crystal	symmetry	system	functional	remark	result	measured
Au4Se4BrCl3	P1	-	DFT (LDA)	-	hole eff. mass (directional harmonic avg.) 1.369 m_0	-
CaY3Pt4Cd2	C2	-	hybrid DFT (HSE06)	-	E_f -1.06 eV/atom	-
antifluorite dilithium telluride	-	-1% biaxial strain in the (001) plane	LC-ωPBE	-	volume 21.9 Å^3/atom	unstrained Li2Te (Fm-3m): volume = 22.93 Å³/atom (diffraction)
Ti2AlN	C2/m	-	hybrid DFT (HSE06)	-	mean density of states in a window of roughly ±0.4 eV centred on EF 0.325 states/eV per atom	-
Hf4GaSi	I422	-	optB86b-vdW	-	calculated band gap 0.00 eV	-
gamma-titanium monoaluminide	-	-	DFT (r2SCAN)	-	phonon resistivity ρph perpendicular to c at T = 300 K 14.15 uOhm cm; phonon contribution to the c-axis resistivity at 300 K 26.09 uOhm cm; electron-phonon coupling strength λ 0.379; 300 K electron mean free path 6.086 nm	TiAl (phase not stated): resistivity = 48.5 μΩ cm (fused sample)
SrCuZn	P4/nmm	-	DFT-PBEsol	-	E_f -0.10 eV/atom	-
NaMoIn2F6	Fm-3m	-	HISS	-	calculated band gap 3.46 eV	-
CsSrCl3 (cesium strontium chloride)	P4/mbm	-	MS1	-	calculated band gap 6.04 eV	-
Mo3WIr2Cu2	C222	-	vdW-DF-C09	doubtful: it includes the strain energy of another functional's geometry	E_f 0.07 eV/atom	-
NbN	I41md	+1.2% biaxial strain in the (001) plane	PBEsol+DMFT	-	largest long-lived d-shell local moment in the paramagnetic state 0.057 μB; maximum short-time (τ = 0) d-shell moment 1.573 μB	-
Nb4NiRu	P2/m	-	SG4	-	volume 15.9 Å^3/atom	-